- In2NP (P3m1): GGA-PBE Hill shear modulus 30.32 GPa, E_VRH 80.33 GPa, elastic stiffness c11 112.9 GPa, elastic stiffness c12 58.95 GPa, elastic stiffness c13 48.40 GPa, elastic stiffness c33 153.9 GPa
- Li2SbNbO6 (R3): GGA-PBEsol crystallographic density D_x 5.168 g/cm³, mean distance to the closest neighbouring atom 1.963 Å, a-axis length 5.138 Å, lattice parameter c 13.69 Å, mean distance d_avg of the 6 nearest atoms from the Sb site 1.991 Å
- BiSb3Te6 (R3m), +1% biaxial strain in the (0001) plane: DFT-LDA cell volume per atom 31.7 Å³/atom
- hcp titanium: GFN1-xTB (tight binding) cell volume per atom 18.3 Å³/atom [observed: volume 17.66 Å³/atom (diffraction)]